Task: estimate the PBE result for Zn5MgO6 (P3m1) (-0.8% equibiaxial strain in (10-10)) (remark: doubtful: the differences between the cells may be largely numerical noise or rounding).
Answer: harmonic average of the effective mass of holes over crystal directions 0.602 m0

Q: What does PBEsol give for shandite (Pb2Ni3S2) (+1% equibiaxial strain in (0001))?
A: The E_strain is 1.027 meV atom⁻¹ and the ⟨σ_∥⟩ (tension positive) is 1.132 GPa.

Q: What does PET-MAD-S 1.6 (machine-learned potential) give for AlGa2P2Sb (Imm2) (remark: without LO-TO splitting)?
A: The highest Γ-point phonon frequency is 407 cm^-1.

Q: What does r2SCAN give for TiHfN (Cmmm) (-1.5% [100] uniaxial strain)?
A: The longest N bond length in the first coordination shell is 2.225 Å and the avg. transverse strain ε_T is 0.285 %.

Q: What does r2SCAN+rVV10 give for ordered Sc0.5In0.5N (C2/m) (remark: doubtful: it includes the strain energy of another functional's geometry)?
A: The formation energy per atom is -1.11 eV per atom.

Task: estimate the PBE result for B2 MnNi (Pm-3m).
Answer: magnetic moment 2.18 Bohr magnetons per atom

Q: What does rev-vdW-DF2 give for aluminum nitride (AlN) (P63/mmc) (pressure: 1.5 GPa)?
A: The harmonic average of the effective mass of holes over crystal directions is 1.795 m0.

Task: estimate the PBEsol result for AlGaIn2Se6 (P-6m2).
Answer: bulk modulus B 65 GPa

Q: What does MACE-MPA-0 (machine-learned potential) give for Hf3SiO8 (C2/m) (-1% biaxial strain in the (010) plane)?
A: The E_strain is 2.454 meV atom⁻¹ and the ⟨σ_∥⟩ (tension positive) is -3.507 GPa.

Q: What does GW (G0W0@PBE) give for cubic STO (Pm-3m) (+1.5% biaxial strain in (001), no Poisson relaxation)?
A: The theoretical E_g (direct) is 3.568 eV.
In the lab, unstrained SrTiO3 (perovskite, Pm-3m) shows a smallest direct gap of 3.75 eV (ellipsometry).

Q: What does PBE give for rutile zinc difluoride (-3% [001] uniaxial strain)?
A: The a-axis lattice constant is 4.855 Å, the unit-cell parameter c is 3.084 Å, the mass density is 4.723 g/cm^3, the ⟨d_NN⟩ is 2.049 Å, the distance from fluorine to the closest atom in its first coordination shell is 2.049 Å and the longest F bond length in the first coordination shell is 2.084 Å.
In experiments on unstrained ZnF2 (P42/mnm), a = 4.703, c = 3.134 Å (296 K). In experiments on unstrained ZnF2 (rutile, P42/mnm), the density is 4.952 g/cm³ (298 K, X-ray).

Q: What does LDA give for corundum-type indium(III) sulfide?
A: The formation energy per atom is -0.67 eV per atom.
In experiments on In2S3 (I41/amd), the formation enthalpy is -355.8 kJ/mol (298 K).